First-principles data

We ran WC on La3In2Ge4 (C2/m) (remark: doubtful: it includes the strain energy of another functional's geometry) and found that its E_f is -0.63 eV atom⁻¹.

When monoclinic Ni5V (C2/m) is calculated with r²SCAN, the average of the 12 shortest interatomic distances from the V site is 2.471 Å.

We ran N12-SX on C11H7N (P21) (at 6 GPa) and found that its computed lowest direct band-gap energy E_dir is 3.172 eV.

When tetragonal triuranium silicide (U3Si) (I4/mcm) is calculated with HISS, the computed band-gap energy is 0.00 eV. Measurements on U3Si (I4/mcm) find a band gap of 0 eV (metallic, no gap).

When cubic MgY (Pm-3m) (using the MgLa cell parameters) is calculated with r²SCAN (remark: doubtful), the Hill-averaged Poisson ratio is 0.177.

We ran r²SCAN on AgNaZn3O4 (Cm) and found that its ρ is 5.632 g/cm3, its avg. NN distance rNN is 2.015 Å, its lattice parameter along the a axis is 11.28 Å, its cell parameter along the b axis is 3.364 Å, its lattice parameter c is 8.063 Å and its β (conventional cell) is 131.1 degrees.

We ran PBEsol+DMFT on orthorhombic AgS4SnTi (Imma) (uniaxial strain ∥ [001]: -2%) and found that its largest local d moment surviving at long times in the paramagnet is 0.237 μ_B, its largest equal-time local magnetic moment of any d shell is 1.486 μ_B and its QP mass enhancement is 1.195.

We ran LDA on ZrGe2 (P6222) and found that its volume is 17.2 Å^3/atom. Experimentally, ZrGe2 (Cmcm) has a volume of 17.78 Å³/atom (diffraction).

We ran PBEsol on monoclinic BiSb3Te6 (C2/c) and found that its volume is 31.0 Å^3/atom.

When monoclinic Cl8Cs2Hg2Pd (C2/m) is calculated with SCAN+rVV10, the effective mass of electrons is 2.12 m0.

When triclinic C4H20B4Cl2N2O6 (P-1) is calculated with PET-OMat-S+D3(BJ) (machine-learned potential), the volume is 9.5 Å^3/atom.

When cubic Cu7Sn (Fm-3m) is calculated with SevenNet-0 (machine-learned potential) (remark: without LO-TO splitting), the top zone-centre optical mode is 223 cm-1.